When CdHfO2Se [P4/mmm] is calculated with PBEsol, the formation energy is -1.84 eV/atom.
We ran PBE on SnPb5Si2 [P3m1] and found that its elastic constant C33 is 59.04 GPa and its elastic constant C44 is 11.17 GPa.
We ran PBE+D3(BJ) on SnNbS2Se2 [P3m1] (remark: doubtful) and found that its density of states within about 0.4 eV of the Fermi level is 0.544 states/eV per atom.
When AuCu2Sn [P-6m2] is calculated with rSCAN, the density of states within about 0.2 eV of the Fermi level is 0.407 states/eV per atom and the mean Fermi velocity is 10.08 10⁵ m/s.
When WS2 [P63/mmc] (at 2 GPa) is calculated with PBE+D3(BJ), the volume is 16.9 Å³/atom. Experiment gives WS2 (P63/mmc) at ambient pressure a volume of 17.68 Å³/atom (diffraction).
We ran MACE-MPA-0 (machine-learned potential) on TiInN2 [C2/m] and found that its lowest optical phonon at the zone centre (negative if imaginary) is 88.69 cm⁻¹.
When AlB4N4Sb [Cm] is calculated with SevenNet-l3i5 (machine-learned potential) (remark: doubtful: it includes the strain energy of another functional's geometry), the formation energy is -0.51 eV/atom.
When AuScO2 [R-3m] is calculated with LDA, the formation energy is -2.48 eV/atom.
We ran PBE0 on Sn3Ge3Si2 [Pmm2] (-1% uniaxial strain along [010]) and found that its calculated band gap is 0.00 eV.
When SnSSe [P-3m1] ((0001) biaxial strain, ε∥ = +1.5%, ε⊥ = 0) is calculated with PBE+D3(BJ), the lowest optical phonon at the zone centre (negative if imaginary) is 26.73 cm⁻¹.
When SrCu2PbSe4 [Ama2] is calculated with r2SCAN+rVV10, the density of states within about 0.4 eV of the Fermi level is 0.485 states/eV per atom.
When Fe2CoPd3Ni2 [Pmmm] ((100) plane strained biaxially by +1.5%) is calculated with MACE-MPA-0 (machine-learned potential), the energy relative to the unstrained cell is 3.500 meV/atom and the mean in-plane stress, positive in tension is 2.795 GPa.
When TaVS5 [Pm] (at a pressure of 1 GPa) is calculated with LDA, the net magnetic moment is 0.00 μB/atom.
We ran vdW-DF-cx on chalcopyrite CuAlS2 [I-42d] and found that its volume is 18.6 Å³/atom. As measured, it has a volume of 18.57 Å³/atom (diffraction).
We ran PBE+rVV10L on Cd5MgS3Se3 [P3m1] and found that its hole mass (harmonic mean over directions) is 0.314 m_e.
We ran PBEsol on Ti2NbVO8 [Cmm2] (at a pressure of 12 GPa) and found that its longest distance from Nb to its first shell of neighbours is 1.975 Å and its change in volume is -4.609 %.
When ordered Ga0.6Al0.4As0.4Sb0.6 [Imm2] is calculated with PBEsol (remark: doubtful: the gap is so narrow that the bands may be inverted), the hole mass (harmonic mean over directions) is 0.069 m_e.
When Ga2AlN3 [P3m1] ((10-10) plane strained biaxially by +1.2%) is calculated with LDA, the calculated smallest direct gap is 2.086 eV. In experiments on Ga2AlN3 (alloy, P63mc), the band gap is 4.09 eV (film, photoluminescence peak).
We ran PBEsol on Ta5VC6 [C2/m] and found that its density of states within about 0.4 eV of the Fermi level is 0.376 states/eV per atom.
We ran PBE on ordered Mg0.5Zn0.5Se [P3m1] and found that its density is 4.070 g/cm³, its mean distance to the nearest neighbour is 2.523 Å, its lattice constant a is 4.143 Å, its lattice constant c is 20.39 Å and its mean distance from the Se site to its 4 nearest neighbours is 2.541 Å.
We ran PBEsol on Sr2TiNbO6 [P4/mmm] ((110) plane strained biaxially by -0.8%) and found that its density of states within about 0.2 eV of the Fermi level is 0.205 states/eV per atom, its energy relative to the unstrained cell is 2.230 meV/atom and its mean in-plane stress, positive in tension is -3.348 GPa.
We ran PBE0 on Al3P2As [I-4m2] and found that its calculated band gap is 2.84 eV.
We ran MACE-MPA-0+D3(BJ) (machine-learned potential) on ordered LiTa0.5Nb0.5O3 [R-3] and found that its lowest optical phonon at the zone centre (negative if imaginary) is -107.0 cm⁻¹.
We ran LDA on SbTaS4 [P-6m2] (remark: without LO-TO splitting) and found that its highest zone-center phonon frequency is 389 cm-1.